Calculated properties

PET-OMAD-S (machine-learned potential) predicts that Cd3 Mg2 Se5 (#119) has a bulk modulus B of 49 GPa.

PET-OMat-S (machine-learned potential) gives Al1 Hf1 In3 V2 (#42) a bulk modulus B of 101 GPa.

PET-OMat-S (machine-learned potential) gives CdCu3O4 (R3m) a bulk modulus B of 117 GPa.

PET-OMAD-S+D3(BJ) (machine-learned potential) gives Al6 As3 P2 Sb1 (#115) a bulk modulus B of 74 GPa.

PBEsol gives As2 Ga2 In1 P1 (#8) a bulk modulus B of 68 GPa.

SevenNet-0 (machine-learned potential) predicts that Ta2CrMn3 (R-3m) has a bulk modulus B of 195 GPa.

LDA gives IrCo2Si3 (P4/mmm) a bulk modulus B of 263 GPa.

PET-MAD-S 1.6 (machine-learned potential) gives CsNa2P (R-3m) a bulk modulus B of 15 GPa.

PBEsol predicts that TiNi5 (Cmmm) has a bulk modulus B of 220 GPa.

SevenNet-0 (machine-learned potential) predicts that Ag2 La1 Si2 Sr1 (#164) has a bulk modulus B of 51 GPa.

PBEsol predicts that AgZrRuRh (F-43m) has a bulk modulus B of 193 GPa.

SevenNet-0 (machine-learned potential) gives Al1 In3 O8 Zn2 (#166) a bulk modulus B of 145 GPa.

PET-OMat-S (machine-learned potential) predicts that Sr2AgP (R-3m) has a bulk modulus B of 27 GPa.

HSE06 predicts that Cr1 Ni5 (#216) (remark: not the ground state) has a bulk modulus B of 188 GPa.

SevenNet-l3i5 (machine-learned potential) predicts that Ag1 Al2 Sc3 (#123) has a bulk modulus B of 74 GPa.

PET-MAD-S 1.6 (machine-learned potential) predicts that Al6 Hf2 Zn3 Zr1 (#12) has a bulk modulus B of 101 GPa.

PET-OMAD-S (machine-learned potential) predicts that Mg1 Se1 (#160) has a bulk modulus B of 46 GPa. Measurements on Mg1 Se1 (Fm-3m) find a bulk modulus of 62.8 GPa (powder, energy-dispersive X-ray diffraction under pressure).

PBEsol gives Cu1 Ge2 In1 O6 (#146) a bulk modulus B of 169 GPa.

PET-OMAD-S (machine-learned potential) gives Al1 In1 S2 (#15) a bulk modulus B of 24 GPa.

MACE-MPA-0 (machine-learned potential) gives Ag2 Ni1 Sn1 (#123) a bulk modulus B of 88 GPa.

MACE-MPA-0 (machine-learned potential) predicts that MnCo2Ni2 (C2/m) has a bulk modulus B of 169 GPa.

PBEsol predicts that Ga2 N1 P1 (#8) has a bulk modulus B of 115 GPa.

HSE12s predicts that Cl3 Cs1 I2 Rb4 (#71) has a bulk modulus B of 12 GPa.

PBEsol gives Hf1 Pd2 Pt1 (#123) a bulk modulus B of 222 GPa.